DFT results

Task: estimate the optB86b-vdW result for anti-K2NiF4-type K4OBr2.
Answer: magnetic moment 0.00 μB per atom

Q: What does r²SCAN give for SrCaGe (Pnma)?
A: The density is 3.63 g/cm³, the energy above competing phases is -32 meV/atom and the cohesive energy is 3.31 eV/atom.

Q: What does HSE give for NbSeI (F-43m)?
A: The computed band gap is 1.01 eV.

Task: estimate the r2SCAN+rVV10 result for Lu1 Sb1 Zr1 (P4/nmm).
Answer: magnetic moment 0.00 μB per atom

Q: What does r²SCAN give for La1 Si2 Tc2 (I4/mmm)?
A: The formation energy is -0.63 eV per atom.

Q: What does r²SCAN give for rhombohedral lead zirconium oxide (R3m)?
A: The computed least direct gap is 3.56 eV.

Q: What does r²SCAN give for Cd2 Na1 Pd1 (Cmcm)?
A: The magnetic moment is 0.00 μB per atom.

Task: estimate the r2SCAN+rVV10 result for K1 Lu1 Po3 Zn1 (Cmcm).
Answer: hole mass in the heaviest direction 1.47 mₑ, holes' distance to the next band at their edge 0.23 eV, electrons' least distance to the next band, among the states near their edge 0.52 eV and holes' least distance to the next band, among the states near their edge 0.12 eV

Task: estimate the r²SCAN result for C15 MgZn2 (Fd-3m).
Answer: phonon-limited resistivity at 300 K 6.4 μΩ cm
When MgZn2 (P63/mmc) is measured, the resistivity is 15.9 μΩ cm.

Task: estimate the r²SCAN result for PbAcTe (I4/mmm).
Answer: magnetic moment 0.00 μB per atom

Q: What does HSE give for hafnium carbodiimide (Hf(CN2)2) (C2/m)?
A: The computed band gap is 3.44 eV.

Task: estimate the PBEsol, quasi-harmonic to first order result for C1 N1 Th2 (I41/amd).
Answer: mean linear thermal expansion from 300 to 1000 K by PBEsol 6.1 10⁻⁶/K, mean linear thermal expansion at 300 K by PBEsol 5.8 10⁻⁶/K, mean Grüneisen parameter at 300 K by PBEsol 1.31 and thermal pressure coefficient at 300 K by PBEsol 2.80 MPa/K

Q: What does at 0 K, the Pockels tensor give for C1 Cl2 N2 Sr2 (C2/m)?
A: The largest clamped Pockels coefficient r is 0.00 pm/V, the clamped n³r over the permittivity along the field in the best direction is 0.00 pm/V and the largest clamped n³r is 0.00 pm/V.

Q: What does r²SCAN give for Th1 Y1 Zr1 (I4mm)?
A: The formation energy is 0.12 eV per atom.

Task: estimate the r²SCAN result for Zr2TiNbSb2 (P-4m2).
Answer: shear modulus 32.1 GPa and Young's modulus 89.1 GPa

Q: What does HSE give for H4 K2 Pd1 (I4/mmm)?
A: The computed band gap is 3.92 eV.

Task: estimate the GGA-PBEsol result for anyuiite (AuPb2).
Answer: logarithmic mean energy of the phonons that couple 5.7 meV, London penetration depth without defects 43 nm, coherence length without defects 842 nm, spread of the superconducting gap over the Fermi surface 30 % and product of λ and the phonons' mean square energy 28 meV²

Task: estimate the r²SCAN result for ZrMnAs (F-43m).
Answer: magnetic moment 0.67 μB per atom

Q: What does r2SCAN+rVV10 give for zinc nitride fluoride (Zn2NF) (Pna21)?
A: The formation energy is -1.01 eV per atom.

Q: What does PBEsol with the coupling to phonons give for rock salt gallium monotelluride?
A: The Sommerfeld coefficient γ is 2.79 mJ/(mol K²).

Q: What does r²SCAN give for Ge3 O14 Sn1 Y4 (R-3m)?
A: The formation energy is -2.85 eV per atom.

Task: estimate the r2SCAN+U result for iron titanium trioxide (FeTiO3) (Cc).
Answer: volume 10.5 Å³ per atom
As measured, FeTiO3 (R-3) has a volume of 10.53 Å³/atom (diffraction).

Task: estimate the r2SCAN, harmonic result for Ba2 Pb1 (Pnma) (element: Ba).
Answer: root-mean-square displacement of Ba along one axis at 298 K by r2SCAN 0.155 Å

Task: estimate the r2SCAN+rVV10 result for Hg2 In1 Te4 Tl1 (I-42m).
Answer: computed band gap 0.00 eV

Task: estimate the a calculation of effective masses (r2SCAN on HSE06's structure, without spin-orbit coupling) result for O6 Te1 Y2 (P321).
Answer: mean hole mass 7.44 mₑ, density-of-states mass of the electrons 0.79 mₑ, electron mass in the lightest direction 0.75 mₑ, electron mass in the heaviest direction 1.01 mₑ, electrons' distance to the next band at their edge 0.17 eV and density-of-states mass of the holes 7.77 mₑ

Q: What does HSE06, on the structure from r2SCAN, of the electrons alone, at long wavelengths give for C4 O4 Rb1 Tl1 (Cm)?
A: The birefringence in HSE06 is 0.346 and the refractive index in HSE06 is 1.756.

Q: What does r²SCAN give for LiTi3P4 (C2/m)?
A: The formation energy is -1.06 eV per atom.

Q: What does r²SCAN give for Be1 Ge1 N2 (P-4m2)?
A: The density is 4.95 g/cm³, the energy above competing phases is 6 meV/atom and the cohesive energy is 5.08 eV/atom.

Q: What does r2SCAN+rVV10 give for sodium azide (NaN3) (R-3m)?
A: The density is 1.93 g/cm³, the energy above competing phases is -12 meV/atom and the cohesive energy is 4.05 eV/atom.
Experiment gives it a density of 1.846 g/cm³ (hexagonal, 293 K).

Task: estimate the r²SCAN result for Sc5 Si3 (P63/mcm).
Answer: formation energy -0.81 eV per atom
In the lab, it shows a formation enthalpy of -719.1 kJ/mol (solute-solvent drop calorimetry at 1473 K).

Task: estimate the r2SCAN, of the electrons alone, at long wavelengths result for NaLi(BF4)2 (P-4).
Answer: birefringence 0.002 and refractive index 1.242

Task: estimate the GGA-PBEsol result for Ba2Pd4Sb2S (P-3m1).
Answer: formation energy -0.97 eV per atom